Computed values

* TiZrBa$_{2}$O$_{6}$ in P4/mmm, (110) biaxial strain, ε = -3%: WC calculated energy gap 2.08 eV [lab value: unstrained TiZrBa2O6 (alloy, Pm-3m): band gap 3.3 eV (diffuse reflectance)]
* 2H-tungsten diselenide: LDA (VWN) calculated energy gap 0.82 eV [lab value: band gap 1.22 eV (indirect)]
* Si$_{3}$Ge$_{2}$Sn in P3m1, uniaxially strained by +0.75% along [1$\bar{1}$00]: HSE calculated energy gap 0.17 eV
* rock-salt ScP in Fm-3m, at 4 GPa: rSCAN calculated energy gap 0.00 eV [lab value: ScP (Fm-3m) at ambient pressure: band gap 1.1 eV]
* Pb2ZrRuO6 in P4/mmm: AM05 calculated energy gap 0.00 eV
* yttrium orthoaluminate in R$\bar{3}$, P = 4 GPa: AM05 calculated energy gap 4.77 eV
* BaCaTi2O6 in P4/mmm, +1.6% uniaxial strain along [110]: GGA-PBE calculated energy gap 1.75 eV
* Sn$_{2}$BiKO$_{6}$ in P4/mmm: HSE06@PBE calculated energy gap 3.35 eV
* 3R-MoSSe in R3m, +3% uniaxial strain along [11-20], other dimensions held: HSE06@PBE calculated energy gap 1.11 eV [lab value: MoSSe (Janus 1H monolayer, P3m1): optical gap 1.75 eV (monolayer, 77 K, photoluminescence)]
* Zn4SSeTe2 in Pm, at 1.5 GPa: GGA-PBE calculated energy gap 0.86 eV
* CdHgSe2 in Cm: r2SCANh calculated energy gap 0.58 eV
* ordered In$_{0.5}$Ga$_{0.5}$N in P3m1, uniaxially strained by +1.5% along [1$\bar{1}$00]: GW (G0W0@PBEsol) calculated energy gap 0.93 eV [lab value: In0.5Ga0.5N (alloy, wurtzite, P63mc): band gap 1.75 eV (film, 295 K, optical absorption)]
* ordered Zr$_{0.5}$Ti$_{0.5}$Se$_{2}$ in Pmmn: PBEsol0 calculated energy gap 1.45 eV
* VWO$_{4}$ in Pc: GGA-PBEsol calculated energy gap 0.00 eV
* InGaBi2 in P4/mmm, +1.5% biaxial strain in the (001) plane: MS2 calculated energy gap 0.00 eV
* GaAg in Pm$\bar{3}$m, fixed IrGa cell: GGA-PBEsol calculated energy gap 0.00 eV
* Nb$_{2}$ZrPb$_{3}$O$_{9}$ in P4/mmm, under biaxial strain of +2% in the (001) plane, other dimensions fixed: LAK calculated energy gap 0.00 eV
* ordered ZnS$_{0.5}$Se$_{0.5}$ in P$\bar{4}$m2: GGA-PBEsol calculated energy gap 1.55 eV
* GaInPSb in Pmm2, (001) biaxial strain, ε = +2%: GGA-PBE calculated energy gap 0.00 eV
* Mg2GeSiN4 in Pc, +1% uniaxial strain along [100]: HSE06@PBE calculated energy gap 4.95 eV
* α-silicon nitride, uniaxially strained by -1.6% along [11$\bar{2}$0]: GFN1-xTB (tight binding) calculated energy gap 4.83 eV [lab value: unstrained Si3N4 (P31c): optical gap 5.6 eV (powder, diffuse reflectance edge)]
* AlAsO4 in P3121: GGA-PBE calculated energy gap 3.83 eV
* TiTaHfO$_{6}$ in Imm2: GGA-PBE calculated energy gap 0.00 eV
* Al$_{2}$YLaO$_{6}$ in R32: GGA-PBE calculated energy gap 4.58 eV
* silver copper sulfide in Cmcm, P = 15 GPa: r²SCAN calculated energy gap 0.00 eV [lab value: AgCuS (room-temperature orthorhombic (beta), Cmc21) at ambient pressure: band gap 0.9 eV (optical diffuse reflectance)]
* hexagonal lanthanum oxide in P$\bar{3}$m1, under biaxial strain of +3% in the (0001) plane, other dimensions fixed: HSE calculated energy gap 5.01 eV [lab value: unstrained La2O3 (P-3m1): band gap 5.4 eV]
* ordered W$_{0.5}$Mo$_{0.5}$Te$_{2}$ in P$\bar{6}$m2, [1$\bar{1}$00]–[0001] shear strain: +3.6%: GLLB-SC calculated energy gap 1.10 eV
* cubic perovskite lead titanate, starting from the Pm-3m structure: GGA-PBE calculated energy gap 1.61 eV
* Sn$_{2}$SrCaO$_{6}$ in Pmm2: GGA-PBE calculated energy gap 1.08 eV
* ordered W$_{0.25}$Mo$_{0.75}$Te$_{2}$ in Pmm2: HSE06@PBE calculated energy gap 1.12 eV
* corundum-type indium oxide, uniaxially strained by +1.5% along [0001]: GGA-PBE calculated energy gap 1.20 eV [lab value: unstrained In2O3 (corundum (α), R-3c): optical gap 3.7 eV]
* HfSSe in P3m1, (0001) biaxial strain, ε = -2.4%: HSE calculated energy gap 0.80 eV